Formula & Symmetry & Functional & Result & measured \\
\hline
C15H12ClN3O5 & P21 & r2SCAN+rVV10 shifted to the HSE06 gap & refractive index n at 42° from [100] (λ = 589 nm) 1.81; n (E ∥ b, λ = 589 nm) 2.19; index of refraction at 589 nm for light polarized 37° from the c-axis 2.21 & - \\
LaH2I & R-3m & r2SCAN+rVV10 shifted to the HSE06 gap & refractive index perpendicular to the c axis at 589 nm 2.43; refractive index along the c axis at 589 nm 2.39 & - \\
TlSrBr2Cl & Cmcm & r2SCAN+rVV10 shifted to the HSE06 gap & refractive index n along [100] at λ = 589 nm 1.96; n (E ∥ b, λ = 589 nm) 1.94; refractive index along the c axis at 589 nm 1.95 & - \\
Hg(OH)F & P212121 & r2SCAN shifted to the HSE06 gap & refractive index n along [100] at λ = 589 nm 1.83; n (E ∥ b, λ = 589 nm) 1.81; refractive index along the c axis at 589 nm 1.93 & - \\
Rb2TeO3 & C2/m & r2SCAN shifted to the HSE06 gap & n(589 nm) nearly ⊥ ab 1.67; n (E ∥ b, λ = 589 nm) 1.76; refractive index n at 4° from [100] (λ = 589 nm) 1.76 & - \\
C6H16Br4CuN2 & P-1 & r2SCAN+rVV10 shifted to the HSE06 gap & refractive index at 589 nm normal to the ab plane 1.73; refractive index n at 32° from [100] (λ = 589 nm) 1.94; n(589 nm) at 32° from the b axis 1.95 & - \\
TaInO3 & C2/m & r2SCAN shifted to the HSE06 gap & index of refraction at 589 nm for light polarized 27° from the c-axis 2.36; n (E ∥ b, λ = 589 nm) 2.46; refractive index n at 37° from [100] (λ = 589 nm) 2.69 & - \\
C2H7K2NO13V2 & P-1 & r2SCAN+U+rVV10 shifted to the HSE06 gap & n(589 nm) at 56° from the b axis 1.74; n(589 nm) nearly ⊥ ab 1.77; refractive index n at 32° from [100] (λ = 589 nm) 1.84 & - \\
Cs3H3P2O8 & Cm & r2SCAN shifted to the HSE06 gap & n (E ∥ b, λ = 589 nm) 1.57; refractive index n at 40° from [100] (λ = 589 nm) 1.57; index of refraction at 589 nm for light polarized 21° from the c-axis 1.60 & - \\
InSrI3 & Cmcm & r2SCAN+rVV10 shifted to the HSE06 gap & refractive index n along [100] at λ = 589 nm 2.29; n (E ∥ b, λ = 589 nm) 2.25; refractive index along the c axis at 589 nm 2.22 & - \\
InCr5S8 & P1 & r2SCAN shifted to the HSE06 gap & refractive index n at 50° from [100] (λ = 589 nm) 4.00; index of refraction at 589 nm for light polarized 34° from the c-axis 4.02; refractive index n at 44° from [100] (λ = 589 nm) 4.25 & - \\
SbF3 & P4/nmm & r2SCAN shifted to the HSE06 gap with spin–orbit coupling & refractive index perpendicular to the c axis at 589 nm 1.67; refractive index along the c axis at 589 nm 1.51 & SbF3 (Ama2): refractive index 1.629 (powder, at 589 nm, greatest principal value, grain immersion in white light), refractive index 1.667 (at 589 nm, greatest principal value) \\
Na5SiAs3 & P21/c & r2SCAN shifted to the HSE06 gap & n (E ∥ b, λ = 589 nm) 3.33; refractive index n at 26° from [100] (λ = 589 nm) 3.41; index of refraction at 589 nm for light polarized 57° from the c-axis 3.45 & - \\
Rb6U2Mo4O21 & P-1 & r2SCAN shifted to the HSE06 gap & refractive index n at 41° from [100] (λ = 589 nm) 1.86; index of refraction at 589 nm for light polarized 18° from the c-axis 1.89; n(589 nm) at 49° from the b axis 1.89 & - \\
C4H14N2O11S2U & C2/c & r2SCAN+rVV10 shifted to the HSE06 gap & n (E ∥ b, λ = 589 nm) 1.64; index of refraction at 589 nm for light polarized 29° from the c-axis 1.68; refractive index n at 13° from [100] (λ = 589 nm) 1.69 & - \\
C15H11NO2 & P-1 & r2SCAN+rVV10 shifted to the HSE06 gap & refractive index n along [100] at λ = 589 nm 1.69; index of refraction at 589 nm for light polarized 33° from the c-axis 1.90; n(589 nm) at 47° from the b axis 2.04 & - \\